Calculated properties

monoclinic SnGeSeTe (Pm), two-dimensional crystal, 1 layer
functional: r2SCAN+rVV10
remark: doubtful
cleavage energy: 0.52 J/m2

hexagonal CaAuAs (P6₃/mmc), lanthanum incorporated on the calcium sublattice (La_Ca), 12.5% La
functional: r2SCANh
remark: doubtful
net spin moment of the cell: 0.004 μB
largest spin moment on one atom: 0.000 μB

rock salt ZnO(110) slab, 10.7 Å film
functional: r2SCAN+D3(BJ)
remark: doubtful: it includes the strain energy of another functional's geometry
surface energy: 2.04 J/m2

rhombohedral InGaN₂(112̄0) slab (R3m), 6.7 Å film
functional: GGA-PBEsol
theoretical band gap: 0.87 eV
experimental value: In0.5Ga0.5N (alloy, wurtzite, P63mc): band gap = 1.75 eV (film, 295 K, optical absorption)

In2Ga2SSe3 (P3m1), neutral In interstitial, under -0.5% of biaxial strain in the (0001) plane, 32-atom cell, from the pure elements
functional: PET-MAD-S 1.6+D3(BJ) (machine-learned potential)
formation energy: 1.26 eV

TiVGe2Si2 (F222), (110) surface, 4.1 Å film
functional: r²SCAN
surface energy: 1.26 J/m2

tetragonal Zn₅S₂Se₃(100) slab (I4̄m2), 6.0 Å film
functional: PBE+D4
electron affinity: 3.60 eV

alpha-Ga₂O₃(0001) slab (R3̄c), 11.2 Å film
functional: GGA-PBEsol
electron affinity: 4.08 eV
experimental value: Ga2O3 (C2/m): electron affinity = 4 eV (approximate)

tetragonal Ta₂NbC₃(001) slab (I4/mmm), 6.7 Å film
functional: GGA-PBEsol
remark: doubtful: it includes the strain energy of another functional's geometry
surface energy: 1.88 J/m2

Th4AsP3Te4 (I-42m)
functional: r2SCAN+SOC
volume: 26.9 Å³/atom

orthorhombic Ru₂PAs(010) slab (Pmc2₁), 6.5 Å film
functional: GGA-PBEsol
density of states within about 0.2 eV of the Fermi level: 0.581 states/eV per atom

rhombohedral ScGa₃O₆ (R3)
functional: WC
remark: doubtful
hole mass (harmonic mean over directions): 1.957 m_e

cubic ZrOS(001) slab, 8.6 Å film
functional: MACE-MPA-0 (machine-learned potential)
surface energy: 1.37 J/m2

tetragonal GeSi₅N₈ (I4̄), neutral nitrogen monovacancy (V_N) (next to 1 Ge and 2 Si), 28-atom cell, from the pure elements
functional: PET-OMat-S (machine-learned potential)
formation energy: 3.60 eV

tetragonal Ti₂PdZn (P4mm), copper incorporated on the zinc sublattice (Cu_Zn), 1 in 8
functional: GGA-PBE
density of states within about 0.4 eV of the Fermi level: 0.688 states/eV per atom

6H-RbMgF₃, neutral fluorine monovacancy (V_F) (site 2 of 2), 30-atom cell, from the pure elements
functional: GGA-PBEsol
formation energy: 6.81 eV

orthorhombic Sn₂SiHfO₈ (Pmmm)
functional: GGA-PBEsol
formation energy: -2.29 eV/atom

Mo₂TeS₃, two-dimensional crystal
functional: LDA
ionization energy: 5.65 eV

Li2HCl (R-3m), (11-20) surface, 11.6 Å film
functional: GGA-PBEsol
ionization energy: 5.35 eV

wilkmanite (Ni3Se4) (C2/m)
functional: GGA-PBEsol
shortest distance between two atoms: 2.364 Å

chalcopyrite ZnGeAs₂ (I4̄2d), neutral zinc monovacancy (V_Zn), 32-atom cell, from the pure elements
functional: PET-OMAD-S+D3(BJ) (machine-learned potential)
formation energy: 1.51 eV

CuGaSTe (R3m), neutral Te-on-S antisite, 28-atom cell, from the pure elements
functional: GGA-PBEsol
formation energy: 0.66 eV

Bi2Sb2SeSTe4 (Cm)
functional: PBE+D3
formation energy: -0.25 eV/atom

rock salt ZrN(001) slab, 6.9 Å film
functional: LDA
remark: doubtful: it includes the strain energy of another functional's geometry
surface energy: 1.81 J/m2

rhombohedral WMoS₄ (R3m), neutral sulfur monovacancy (V_S) (site 3 of 4), 24-atom cell
functional: PBE+D3(BJ)
mean outward shift of the defect site's first shell of neighbours: -0.039 Å
largest shift of a host atom: 0.050 Å

rhombohedral Al₅P₂As₃(112̄0) slab (R3m), 4.0 Å film
functional: GGA-PBE
surface energy: 0.61 J/m2

rhombohedral Mg₆AsP₃ (R3̄m)
functional: GGA-PBEsol
remark: doubtful: the cell and its end members may not have kept one structure
energy of mixing from Mg3P2 and Mg3As2 in the Pn-3m structure: 0.719 meV/atom

CdCoCl4 (C2/m), sheet, 2 layers
functional: rev-vdW-DF2
largest spin moment on one atom: 2.497 μB

rucklidgeite (PbBi₂Te₄), two-dimensional crystal, 2 layers
functional: r2SCAN+rVV10
mean distance to the nearest neighbour: 3.133 Å
height between the outermost atoms: 25.67 Å
mean spacing of the layers: 14.33 Å

monoclinic In₂GaAsP₂(010) slab (Cc), 18.5 Å film
functional: HSEsol
ionization energy: 5.56 eV

orthorhombic ScGaAlN₃(010) slab (Imm2), 8.8 Å film
functional: LDA
remark: doubtful: it includes the strain energy of another functional's geometry
surface energy: 1.30 J/m2

tetragonal Ga₂AlNAs₂(100) slab (I4̄m2), 3.8 Å film
functional: GGA-PBE
electron affinity: 4.43 eV